First-principles data

r2SCAN meta-GGA gives Ti8MoIr [P4/n] a volume of 16.4 Å³/atom.

r2SCAN+rVV10 gives orthorhombic CsSnBr3 a volume of 38.0 Å³/atom.

r2SCAN+U gives Cs5V3F11 [C2/m, no. 12] a volume of 19.9 Å³/atom.

r2SCAN+D4 gives Hg5Al2Br8 [P-1, no. 2] a volume of 31.0 Å³/atom.

r2SCAN+U+rVV10 gives FeInI4Br [P1, no. 1] a volume of 40.1 Å³/atom.

r2SCAN+rVV10 predicts that TaSCl [P63mc, no. 186] has a volume of 19.2 Å³/atom.

r2SCAN meta-GGA gives ScMgPd4Si4 [P4/mmm] (no spin) a volume of 16.1 Å³/atom.

r2SCAN meta-GGA gives LiAgF4 [C2/c, no. 15] a volume of 12.0 Å³/atom.

r2SCAN+U gives KDy2NiO5 [Pnma] a volume of 13.1 Å³/atom.

As measured, CuGaSe2 (I-42d) has a volume of 21.76 Å³/atom (293 K, diffraction). HSE06 hybrid DFT gives CuAu-type CuGaSe2 a volume of 22.1 Å³/atom.

r2SCAN+D4 gives SiH2Cl2 [Cmc21, no. 36] a volume of 22.3 Å³/atom.

r2SCAN meta-GGA gives beta1-K2ThF6 a volume of 15.8 Å³/atom.

r2SCAN meta-GGA gives SrRh3Pb2 [P6mm, no. 183] a volume of 21.7 Å³/atom.

As measured, Li3As (P63/mmc) has a volume of 16.27 Å³/atom (diffraction). r2SCANh predicts that Li3As [P63/mmc, no. 194] has a volume of 15.9 Å³/atom.

r2SCAN+rVV10 predicts that Hg2SiTe4 [I-42m, no. 121] has a volume of 32.9 Å³/atom.

r2SCAN meta-GGA gives Ca5AlSi2 [I4/mcm] a volume of 28.5 Å³/atom.

r2SCAN meta-GGA gives V2O2(OH)3 [Cm] a volume of 8.6 Å³/atom.

In experiments on BaHgSe2 (Pmc21), the volume is 30.76 Å³/atom (153 K, diffraction). r2SCAN+rVV10 predicts that BaHgSe2 [C2/m, no. 12] has a volume of 32.8 Å³/atom.

As measured, CuCr2Se4 (Fd-3m) has a volume of 19.72 Å³/atom (293 K, diffraction). DFT (PBE) gives spinel CuCr2Se4 a volume of 20.1 Å³/atom.

r2SCAN meta-GGA predicts that Rb3NiO3 [P42nm, no. 102] has a volume of 23.3 Å³/atom.

Measurements on LaAuCd (P-62m) find a volume of 24.74 Å³/atom (diffraction). DFT (PBE) gives LaAuCd [P-62m] a volume of 25.7 Å³/atom.

r2SCAN meta-GGA gives Y2MgB4O10 [P21/c, no. 14] a volume of 9.0 Å³/atom.

r2SCAN meta-GGA gives Ba2ZnIrO6 [Fm-3m, no. 225] a volume of 13.3 Å³/atom.

r2SCAN+rVV10 gives FeRhReO6 [P-421m] a volume of 10.5 Å³/atom.